r²SCAN gives Ba3MgO4 (R-3c, no. 167) a highest zone-centre vibration of the computed cell of 644.5 cm⁻¹.
r²SCAN predicts that CaZn2P2 (P-3m1, no. 164) (+3% uniaxial strain along [11-20]) has a calculated smallest direct gap of 1.177 eV.
r²SCAN predicts that InGaZnO4 (IGZO) (R3m, no. 160) (-1% uniaxial strain along [0001]) (remark: doubtful) has a lattice thermal conductivity along the c axis at 300 K of 17.29 W/(m K).
GGA-PBEsol gives CoZrF6 (cobalt hexafluorozirconate) (R-3, no. 148) (at 3 GPa) a largest spin moment on one atom of 2.620 μB.
GGA-PBEsol gives zinc-blende CdS (F-43m) (+2% biaxial strain in the (111) plane) an energy relative to the unstrained cell of 5.594 meV/atom and a mean in-plane stress, positive in tension of 1.971 GPa.
SevenNet-0 (machine-learned potential) predicts that Al3BSbAs3 (Amm2, no. 38) has an energy of formation of -0.20 eV per atom.
M06-SX gives MgSc2Se4 (magnesium scandium selenide) (R-3m, no. 166) a calculated smallest direct gap of 3.052 eV. Measurements on MgSc2Se4 (Fd-3m) find an optical gap of 2.3 eV (a weak edge, below a stronger one near 2.8 eV, at 295 K, from a Tauc plot of absorption, on a powder).
HSE06 gives HfNb3CN2 (Imm2, no. 44) (remark: doubtful: it includes the strain energy of another functional's geometry) an energy of formation of -1.07 eV per atom.
PBEsol+SOC predicts that MnSbO2I (P21/m, no. 11) (remark: not the ground state) has a net moment of 1.00 μB per atom.
HSE06 predicts that D022 NbPd3 (-1% biaxial strain in the (110) plane) has a density of states within about 0.2 eV of the Fermi level of 0.328 states/eV per atom, a mean Fermi velocity of 6.016 10⁵ m/s, an energy relative to the unstrained cell of 3.770 meV/atom and a mean in-plane stress, positive in tension of -4.061 GPa.
GGA-PBEsol gives LiZnSbO4 (I-4, no. 82) a volume of 13.9 Å³ per atom.
r2SCAN+D3(BJ)-ATM gives CsRbZnTe (F-43m, no. 216) an energy of formation of -0.63 eV per atom.
RS-DDH predicts that TlHSe (P-1, no. 2) has a calculated band gap of 1.44 eV.
OFR2 predicts that La4SnS3 (I4/mmm) (remark: doubtful: the cell isn't fully relaxed) has a volume of 27.3 Å³ per atom.
r²SCAN predicts that ZrHfNbN3 (P3m1) (-0.75% biaxial strain in the (0001) plane) has a lattice constant a of 3.170 Å, a lattice constant c of 7.835 Å, a density of 9.854 g/cm³, a mean distance to the nearest neighbour of 2.227 Å, a shortest distance from Nb to its first shell of neighbours of 2.223 Å and a longest distance from Nb to its first shell of neighbours of 2.261 Å.
r2SCAN+D3(BJ) gives ordered GaTe0.5Se0.5 (R3m, no. 160) a lattice constant a of 3.921 Å, a lattice constant c of 24.72 Å, a density of 5.236 g/cm³ and a mean distance to the nearest neighbour of 2.496 Å.
HSE06+D3 gives InSCl (P21/m, no. 11) a density of 3.583 g/cm³, a mean distance to the nearest neighbour of 2.372 Å, a lattice constant a of 5.472 Å, a lattice constant b of 3.977 Å, a lattice constant c of 7.782 Å and a β of the conventional cell of 93.58 °.
GGA-PBEsol predicts that PtNiSi2 (Pmn21, no. 31) has a resistivity at 300 K of 15.5 μΩ cm.
SCAN+rVV10 predicts that Lu2SnSe (R-3m, no. 166) (on the lattice of La2SnSe) has a density of states within about 0.2 eV of the Fermi level of 0.176 states/eV per atom and a mean Fermi velocity of 4.569 10⁵ m/s.
rev-vdW-DF2 predicts that SbAs3O4F4 (P1, no. 1) (remark: doubtful: it includes the strain energy of another functional's geometry) has an energy of mixing from AsOF and SbOF in the P21 structure of 2.689 meV/atom.
rMGGAC gives SrFeOsO6 (P312, no. 149) (remark: doubtful) a net moment of 0.00 μB per atom.
PET-MAD-S 1.6+D3(BJ) (machine-learned potential) gives ordered In0.25Ga0.75Se0.875S0.125 (P3m1, no. 156) (+0.5% biaxial strain in the (0001) plane) (remark: without LO-TO splitting) a top optical phonon of 319 cm⁻¹.
HSE06 gives Zn3Ga2Se6 (R3, no. 146) (-1% uniaxial strain along [0001]) a calculated smallest direct gap of 2.260 eV.
GGA-PBEsol predicts that HfRuNiAl (F-43m) has a volume of 14.4 Å³ per atom.
r2SCAN+D3(BJ) predicts that SrHfO3 (strontium hafnate) (C2/m, no. 12) has a lowest optical phonon at the zone centre (negative if imaginary) of 92.87 cm⁻¹, a mean electronic relative permittivity of 3.653 and a long-wavelength refractive index (mean over directions) of 1.911.
r²SCAN gives stannite Cu2HgSnS4 (-1.5% biaxial strain in the (001) plane) (remark: without LO-TO splitting) a top optical phonon of 348 cm⁻¹.
r2SCAN+rVV10 predicts that PbCdBr2I2 (C2/m, no. 12) has a volume of 35.7 Å³ per atom.
r²SCAN gives Ga2InAsSb2 (Imm2) (+4.5% uniaxial strain along [001]) a lattice constant a of 4.262 Å, a lattice constant b of 4.284 Å, a lattice constant c of 19.23 Å, a density of 5.418 g/cm³, a mean distance to the nearest neighbour of 2.626 Å and a shortest distance from In to its first shell of neighbours of 2.676 Å.
r²SCAN gives LaNbO4 (I41/a) (+1.5% uniaxial strain along [001]) a lowest optical phonon at the zone centre (negative if imaginary) of 84.66 cm⁻¹, a mean electronic relative permittivity of 4.301, a long-wavelength refractive index (mean over directions) of 2.074 and a birefringence (extraordinary less ordinary index) of -0.047. As measured, unstrained LaNbO4 (C2/c) has a refractive index of 2.2 (at 589 nm, greatest principal value).
r²SCAN gives Al2Ga3N4P (Imm2, no. 44) a mean electron mass of 0.23 electron masses.
HSE06 predicts that AlCl3 (aluminum chloride) (R-3c, no. 167) has a volume of 20.6 Å³ per atom. Measurements on AlCl3 (C2/m) find a volume of 22.09 Å³/atom (diffraction).
HSE06+D3(BJ) gives ZrTe2 (zirconium ditelluride) (R-3m, no. 166) a volume of 29.0 Å³ per atom.